First-principles data

Q: What does DFT (LDA) give for W2V2STe7 (space group P3m1)?
A: The average DOS within approximately ±0.4 eV of the Fermi level is 0.464 states/eV per atom, the spin polarisation of the electronic states near the Fermi level is -5.18 % and the largest on-site spin moment is 0.700 μB.

Q: What does DFT-HSE06 give for BeZnSnGeP4 (space group C2, monoclinic)?
A: The computed E_gap is 1.7 eV.

Q: What does rev-vdW-DF2 give for SbGaSe2Te (space group R3m, rhombohedral) (external pressure of 2 GPa)?
A: The cell volume per atom is 25 Å^3/atom.

Q: What does DFT-PBEsol give for Na2AuGaF6 (space group C2/m, monoclinic) ((100)-plane biaxial strain: -1%)?
A: The computed direct band gap is 2.936 eV.

Task: estimate the DFT-PBEsol result for IrPdGe (space group P4/nmm, tetragonal) ((100)-plane biaxial strain: -1%).
Answer: cell volume per atom 15 Å^3/atom

Q: What does rMS-RPBEl give for Hf2Al2C (space group R-3m)?
A: The cell volume per atom is 18 Å^3/atom.

Task: estimate the DFT-PBEsol result for PbHg5Se6 (space group C2/m, monoclinic) (keeping the PbSn5Se6 lattice) (remark: doubtful: the gap is so narrow that the bands may be crossed or inverted).
Answer: computed direct band gap 0.544 eV

Q: What does vdW-DF-C09 give for Ti4C3O (space group R-3m, rhombohedral) (remark: doubtful: it includes the strain energy of another functional's geometry)?
A: The ΔH_f is -1.5 eV atom⁻¹.

Q: What does PET-OMat-S (machine-learned potential) give for BaNiS3 (space group P63/mmc, hexagonal)?
A: The cell volume per atom is 22 Å^3/atom.

Task: estimate the mBEEF result for SnPtS2Te2 (space group Imm2, orthorhombic) (remark: doubtful: it includes the strain energy of another functional's geometry).
Answer: ΔH_f -0.3 eV atom⁻¹

Q: What does DFT (LDA) give for Mn2O3 (space group R-3) (-2% biaxial strain in the (0001) plane)?
A: The largest on-site spin moment is 4.905 μB.
Experiment gives unstrained Mn2O3 (Pbca) an ordered moment of 3.3 μB (for Mn, 2 K, neutron powder diffraction).

Task: estimate the DFT-PBEsol result for FeCo5Li2 (space group I4/mmm).
Answer: average DOS within approximately ±0.2 eV of the Fermi level 0.940 states/eV per atom, spin polarisation of the electronic states near the Fermi level -62.54 % and largest on-site spin moment 2.497 μB

Task: estimate the r2SCAN+D4 result for CH7N7O4 (space group Pc, monoclinic) ((001)-plane biaxial strain: +1.2%).
Answer: computed E_gap 2.7 eV

Q: What does rev-vdW-DF2 give for 3R-NbS2 (under uniaxial strain of +3% in the [11-20] direction, other dimensions fixed)?
A: The computed E_gap is 0.0 eV.
In experiments on unstrained NbS2 (2H, P63/mmc), the band gap is 0 eV (a metal, no gap).

Q: What does DFT-PBEsol give for wolframite-type MgWO4 (space group P2/c, monoclinic) ((001)-plane biaxial strain: +1%)?
A: The cell volume per atom is 11 Å^3/atom.
In the lab, unstrained MgWO4 (P2/c) shows a volume of 11.00 Å³/atom (diffraction).

Task: estimate the DFT-PBEsol result for Mn2FePb (space group P4/mmm, tetragonal).
Answer: ΔH_f 0.4 eV atom⁻¹

Task: estimate the rev-vdW-DF2 result for FeWO4Cl (space group Pmmn, orthorhombic) (up-down-up-down spin configuration).
Answer: computed E_gap 1.1 eV

Task: estimate the HISS result for Ba6Bi3N2 (space group I4/mmm) (+1% uniaxial strain along [110]) (remark: doubtful: it relaxed to a cell whose proportions differ from the given one's by over 8%).
Answer: cell volume per atom 38 Å^3/atom

Task: estimate the rVV10 result for C14H10Br4FeS9 (space group P-1, triclinic) (external pressure of 4 GPa).
Answer: theoretical density 2.757 g/cm3, avg. NN distance r_NN 1.474 Å, minimum first-shell distance around Fe 2.321 Å, maximum distance from Fe to its first-shell neighbors 2.345 Å and (V − V_0)/V_0 -14.94 %

Task: estimate the DFT-HSE06 result for CrS (space group P63/mmc, hexagonal) (remark: not the ground state).
Answer: computed E_gap 0.0 eV

Q: What does DFT-HSE06 give for PbS3 (space group P21/m, monoclinic) (external pressure of 1.5 GPa) (remark: doubtful)?
A: The computed direct band gap is 0.447 eV.

Q: What does DFT-HSE06 give for CaCoNiGa2 (space group P42/mmc, tetragonal) (keeping the CaCoNiSi2 lattice)?
A: The computed E_gap is 0.0 eV.

Q: What does DFT-PBEsol give for TiV2CrN4 (space group Imma) (Imma order with 46% unlike pairs)?
A: The net magnetic moment μ is 0.3 μB per atom.

Q: What does PET-OMAD-S (machine-learned potential) give for In2HfSiO7 (space group Cm, monoclinic) (uniaxially strained by +0.8% along [001])?
A: The cell volume per atom is 14 Å^3/atom.

Q: What does r2SCAN+D3(BJ) give for C52H62Si2 (space group P-1) (at 3 GPa)?
A: The maximum distance from Si to its first-shell neighbors is 1.881 Å and the (V − V_0)/V_0 is -14.13 %.

Q: What does r2SCAN+rVV10 give for Co3AgAl4 (space group P3m1, trigonal)?
A: The aggregate shear-wave velocity V_S is 2.720 km/s and the θ_D from the mean sound velocity is 380.8 K.

Task: estimate the DFT (LDA) result for C4H6I2N2Zn (space group Cmcm, orthorhombic) (external pressure of 4 GPa).
Answer: computed direct band gap 3.224 eV

Q: What does DFT-r2SCAN give for Ti3Co2PtSi3 (space group Cm) (+3% uniaxial strain along [001])?
A: The cell volume per atom is 15 Å^3/atom.

Task: estimate the vdW-DF2 result for SnCo2SeS2 (space group C2/m, monoclinic) (remark: doubtful: it includes the strain energy of another functional's geometry).
Answer: ΔH_f -0.2 eV atom⁻¹

Q: What does DFT-PBEsol give for V3Co2 (space group P4/mmm, tetragonal) (keeping the V3Ru2 lattice)?
A: The computed E_gap is 0.0 eV.

Task: estimate the HSE06+D3 result for C24H18N6 (space group P-1, triclinic) ((010)-plane biaxial strain: +2.4%).
Answer: computed direct band gap 0.604 eV

Task: estimate the PET-OMAD-S (machine-learned potential) result for HfGeO4 (space group I41/a) (-1.2% biaxial strain in the (110) plane).
Answer: E(ε) − E(0) 3.063 meV/atom and mean in-plane stress (negative in compression) -4.067 GPa